Computed values

Ga₄PN₂Sb (Pm, No. 6) / hybrid DFT (HSE06) / volume 16.6 Å³ per atom
layered RhLiO₂ / DFT (r2SCAN) / volume 9.4 Å³ per atom
In2Al2PSb3 (P3m1) / SOGGA / volume 29.2 Å³ per atom
VSr₃PO₈ (R3m, No. 160), 5 GPa / hybrid DFT (HSE06) / volume 12.8 Å³ per atom
CdZnSe2 (R3m), +2% biaxial strain in the (0001) plane / Stillinger-Weber (force field) / volume 25.7 Å³ per atom
Li2BaCaSb2 (P-3m1) / AM05 / volume 27.3 Å³ per atom
Mg₃BeTe₄ (Cm, No. 8), uniaxial [010] strain of -1.5% / DFT (PBEsol) / volume 30.0 Å³ per atom
LiN₃ (C2/m, No. 12) / hybrid DFT (HSE06) / volume 11.0 Å³ per atom
AsSBr (P6₃mc, No. 186) / PBEsol+D3(BJ) / volume 22.3 Å³ per atom
BeCd2S2Se (Imm2) / DFT (PBEsol) / volume 21.9 Å³ per atom
ilmenite-type MgGeO₃ / DFT (PBEsol) / volume 9.8 Å³ per atom [lab value: volume = 9.67 Å³/atom (diffraction)]
K₆O₂Se (P3̄1m, No. 162) / DFT-LDA / volume 29.4 Å³ per atom
LaCsS₂O₈ (P3̄m1, No. 164) / SevenNet-0 (machine-learned potential) / volume 20.4 Å³ per atom [lab value: LaCsS2O8 (P21/c): volume = 15.53 Å³/atom (diffraction)]
PdSe2Br2Cl4 (P-1), at 6 GPa / HSE06+D3 / volume 22.7 Å³ per atom
Ga2Al2P3Sb (Cmm2) / DFT (PBEsol) / volume 22.2 Å³ per atom
Pt₂NbMg (P4/mmm, No. 123) / r²SCAN+D3(BJ)-ATM / volume 15.7 Å³ per atom